First-principles data

Formula	Space group	Functional	Result	experimental value
tetragonal Al2Ti6C	P4/mmm, no. 123	PBEsol	single-crystal elastic constant C33 200.3 GPa; single-crystal elastic constant C44 94.59 GPa; Poisson's ratio (Voigt–Reuss–Hill average) 0.244; longitudinal sound velocity vl (polycrystalline) 7.641 km s⁻¹; transverse elastic wave velocity in the polycrystal 4.446 km s⁻¹; Debye temperature from elastic wave velocities 594.6 K	-
trigonal Zn2Cu2LaBa	P-3m1, no. 164	PBEsol	single-crystal elastic constant C33 48.66 GPa; single-crystal elastic constant C44 16.24 GPa; ħω_p (directional average) 4.389 eV; in-plane Drude plasma frequency 4.894 eV; Drude plasma energy ħω_p along the c axis 3.143 eV; direction-averaged ρλ 14.43 10⁻¹⁶ Ω m²	-
tetragonal AuVZr2N	P4/mmm, no. 123	PBEsol	single-crystal elastic constant C33 394.0 GPa; single-crystal elastic constant C44 73.42 GPa; Poisson's ratio (Voigt–Reuss–Hill average) 0.311; longitudinal sound velocity vl (polycrystalline) 5.613 km s⁻¹; transverse elastic wave velocity in the polycrystal 2.938 km s⁻¹; Debye temperature from elastic wave velocities 392.9 K	-
hexagonal PtTiGe	P-6m2, no. 187	HSE06	single-crystal elastic constant C33 266.3 GPa; single-crystal elastic constant C44 71.91 GPa; Poisson's ratio (Voigt–Reuss–Hill average) 0.330; longitudinal sound velocity vl (polycrystalline) 4.987 km s⁻¹; transverse elastic wave velocity in the polycrystal 2.510 km s⁻¹; Debye temperature from elastic wave velocities 338.4 K	-
tetragonal Al5RhTi	P4/mmm, no. 123	HSE06	single-crystal elastic constant C33 239.0 GPa; single-crystal elastic constant C44 71.23 GPa; Poisson's ratio (Voigt–Reuss–Hill average) 0.255; longitudinal sound velocity vl (polycrystalline) 7.223 km s⁻¹; transverse elastic wave velocity in the polycrystal 4.140 km s⁻¹; Debye temperature from elastic wave velocities 544.3 K	-
SrCaLa2Cu	P4/mmm	PBEsol	single-crystal elastic constant C33 49.21 GPa; single-crystal elastic constant C44 12.77 GPa; Poisson's ratio (Voigt–Reuss–Hill average) 0.329; longitudinal sound velocity vl (polycrystalline) 3.212 km s⁻¹; transverse elastic wave velocity in the polycrystal 1.623 km s⁻¹; Debye temperature from elastic wave velocities 162.9 K	-
tetragonal CaSr4Ba	P4/mmm, no. 123	PBEsol	single-crystal elastic constant C33 16.41 GPa; single-crystal elastic constant C44 13.78 GPa; Poisson's ratio (Voigt–Reuss–Hill average) 0.289	-
tetragonal Al3PdCo2	P4/mmm, no. 123	HSE06	single-crystal elastic constant C33 273.2 GPa; single-crystal elastic constant C44 119.8 GPa; Poisson's ratio (Voigt–Reuss–Hill average) 0.249; longitudinal sound velocity vl (polycrystalline) 6.989 km s⁻¹; transverse elastic wave velocity in the polycrystal 4.042 km s⁻¹; Debye temperature from elastic wave velocities 580.8 K	-
cinnabar-type mercury selenide	P3_221, no. 154	r2SCAN	single-crystal elastic constant C33 39.24 GPa; single-crystal elastic constant C44 15.30 GPa; Poisson's ratio (Voigt–Reuss–Hill average) 0.229; longitudinal sound velocity vl (polycrystalline) 1.909 km s⁻¹; transverse elastic wave velocity in the polycrystal 1.131 km s⁻¹; Debye temperature from elastic wave velocities 123.1 K	HgSe (F-43m): Poisson's ratio 0.361 (isotropic average of measured elastic constants), Debye temperature 151 K
tetragonal PtNiY2C	P4/mmm, no. 123	PBEsol	single-crystal elastic constant C33 339.8 GPa; single-crystal elastic constant C44 37.91 GPa; ħω_p (directional average) 4.164 eV; in-plane Drude plasma frequency 3.654 eV; Drude plasma energy ħω_p along the c axis 5.030 eV; direction-averaged ρλ 14.21 10⁻¹⁶ Ω m²	-
Zr2Ge	P4/nmm	PBEsol	single-crystal elastic constant C33 280.1 GPa; single-crystal elastic constant C44 70.36 GPa; ħω_p (directional average) 3.776 eV; in-plane Drude plasma frequency 3.885 eV; Drude plasma energy ħω_p along the c axis 3.546 eV; direction-averaged ρλ 16.64 10⁻¹⁶ Ω m²	-
hexagonal ZnPtZr	P-62m, no. 189	r2SCAN	single-crystal elastic constant C33 182.0 GPa; single-crystal elastic constant C44 70.31 GPa; Poisson's ratio (Voigt–Reuss–Hill average) 0.348; longitudinal sound velocity vl (polycrystalline) 4.557 km s⁻¹; transverse elastic wave velocity in the polycrystal 2.201 km s⁻¹; Debye temperature from elastic wave velocities 284.5 K	-
hexagonal IrAuO2	P6_3/mmc, no. 194	PBEsol	single-crystal elastic constant C33 320.1 GPa; single-crystal elastic constant C44 28.25 GPa; Poisson's ratio (Voigt–Reuss–Hill average) 0.395; longitudinal sound velocity vl (polycrystalline) 4.379 km s⁻¹; transverse elastic wave velocity in the polycrystal 1.826 km s⁻¹; Debye temperature from elastic wave velocities 262.0 K	-
tetragonal InAsS4	I-4, no. 82	PBEsol	single-crystal elastic constant C33 29.87 GPa; single-crystal elastic constant C44 16.27 GPa; Poisson's ratio (Voigt–Reuss–Hill average) 0.256; longitudinal sound velocity vl (polycrystalline) 2.999 km s⁻¹; transverse elastic wave velocity in the polycrystal 1.718 km s⁻¹; Debye temperature from elastic wave velocities 194.1 K	-
hexagonal Zn2Cu3Sr	P6/mmm, no. 191	PBEsol	single-crystal elastic constant C33 147.5 GPa; single-crystal elastic constant C44 41.71 GPa; ħω_p (directional average) 6.472 eV; in-plane Drude plasma frequency 5.401 eV; Drude plasma energy ħω_p along the c axis 8.204 eV; direction-averaged ρλ 10.53 10⁻¹⁶ Ω m²	-
trigonal MoHfSi2C4	P3m1, no. 156	HSE06	single-crystal elastic constant C33 411.0 GPa; single-crystal elastic constant C44 1.72 GPa; Poisson's ratio (Voigt–Reuss–Hill average) 0.416	-